{"formula": "Ca5Bi3O", "sg": "I4/mcm", "xc": "HSE06", "calculated energy gap [eV]": 0.0}
{"formula": "monoclinic SrTa₂O₆ (strontium metatantalate)", "sg": "#15", "xc": "DD-r2SCANH with spin-orbit coupling", "calculated energy gap [eV]": 5.9, "observed": "SrTa2O6 (Pnma): band gap 4.4 eV (powder, diffuse-reflection absorption spectroscopy)"}
{"formula": "tetragonal BeCdTe₂", "sg": "#115", "xc": "HSE06", "calculated energy gap [eV]": 2.4}
{"formula": "HgCd4Te5", "sg": "I-4", "xc": "DD-RSH-CAM with spin-orbit coupling", "calculated energy gap [eV]": 1.2, "observed": "HgCd4Te5 (alloy, F-43m): band gap 1.05 eV (300 K, optical transmission)"}
{"formula": "hexagonal SrSeHI", "sg": "#186", "xc": "an optimally tuned hybrid with spin-orbit coupling", "calculated energy gap [eV]": 5.6}
{"formula": "monoclinic Al₂GaP₃", "sg": "#9", "xc": "HSE06", "calculated energy gap [eV]": 2.3}
{"formula": "monoclinic Ga₂SrAs₂", "sg": "#10", "xc": "an optimally tuned hybrid with spin-orbit coupling", "calculated energy gap [eV]": 0.8}
{"formula": "rhombohedral InCdSbTe", "sg": "#160", "xc": "HSE06+D3", "calculated energy gap [eV]": 1.0}
{"formula": "hexagonal Sn₃Mg₂O₈", "sg": "#186", "xc": "HSE06", "calculated energy gap [eV]": 4.0}
{"formula": "trigonal BaZnO₂ (barium zincate)", "sg": "#152", "xc": "DD-RSH-CAM with spin-orbit coupling", "calculated energy gap [eV]": 5.4}
{"formula": "orthorhombic GaBr₂ (gallium dibromide)", "sg": "#52", "xc": "HSE06", "calculated energy gap [eV]": 4.3}
{"formula": "ZnNiF6", "sg": "R-3", "xc": "HSE06", "calculated energy gap [eV]": 3.7}
{"formula": "orthorhombic Rh₅CaAs₂", "sg": "#71", "xc": "r²SCAN", "calculated energy gap [eV]": 0.0}
{"formula": "InSbSe", "sg": "P21/m", "xc": "r2SCAN+rVV10", "calculated energy gap [eV]": 0.9}
{"formula": "Cu2GaAlS4", "sg": "I-4", "xc": "r2SCAN+rVV10", "calculated energy gap [eV]": 1.7}
{"formula": "chalcopyrite CuBSe2", "sg": "I-42d", "xc": "r2SCAN+rVV10", "calculated energy gap [eV]": 1.7}
{"formula": "cubic Tl₅LiO₈", "sg": "#216", "xc": "HSE06", "calculated energy gap [eV]": 0.4}
{"formula": "monoclinic Mg₂Ge₃O₈", "sg": "#12", "xc": "an optimally tuned hybrid with spin-orbit coupling", "calculated energy gap [eV]": 6.6}
{"formula": "cubic CdSm₃N", "sg": "#221", "xc": "HSE06", "remark": "4f levels left out", "calculated energy gap [eV]": 0.0}
{"formula": "(CH3NH3)2ZnCl4", "sg": "Cmce", "xc": "HSE06+D3", "calculated energy gap [eV]": 5.1}
{"formula": "tetragonal Sr₃Ge₂O₇", "sg": "#139", "xc": "HSE06", "calculated energy gap [eV]": 3.4}
{"formula": "tetragonal Sc₂GeSe", "sg": "#141", "xc": "r2SCAN+rVV10", "calculated energy gap [eV]": 0.0}
{"formula": "tetragonal Zr₂PbO₂", "sg": "#139", "xc": "HSE06", "calculated energy gap [eV]": 0.0}
{"formula": "Sb3AsS6", "sg": "Pmn21", "xc": "r2SCAN+rVV10", "calculated energy gap [eV]": 1.2}
{"formula": "orthorhombic In₆Ba₄O₁₃", "sg": "#45", "xc": "r²SCAN", "calculated energy gap [eV]": 0.9}
{"formula": "MgZnSi2P4", "sg": "I-4", "case": "start: r²SCAN", "xc": "GW (G0W0 from r2SCAN)", "calculated energy gap [eV]": 2.2}
{"formula": "tetragonal Ba₅Sb₃O", "sg": "#140", "xc": "HSE06", "calculated energy gap [eV]": 0.6}
{"formula": "Ca2GeO4", "sg": "P21/c", "xc": "HSE06", "calculated energy gap [eV]": 5.5}
{"formula": "rhombohedral Hg₅Te₄S", "sg": "#160", "xc": "r²SCAN", "calculated energy gap [eV]": 0.0}
{"formula": "orthorhombic MgSnO₃ (magnesium metastannate)", "sg": "#62", "xc": "HSE06", "calculated energy gap [eV]": 4.1, "observed": "MgSnO3 (phase not stated): optical gap 3.38 eV (film, direct allowed, spray-deposited from 1:1 Mg:Sn solution, annealed at 500 C, Tauc plot)"}
{"formula": "monoclinic ZrMo₂O₈ (zirconium molybdate)", "sg": "#12", "xc": "HSE06", "calculated energy gap [eV]": 4.3}
{"formula": "zircon-type praseodymium orthovanadate", "xc": "r2SCAN+rVV10", "remark": "4f levels left out", "calculated energy gap [eV]": 3.4, "observed": "band gap 3.06 eV (optical absorption)"}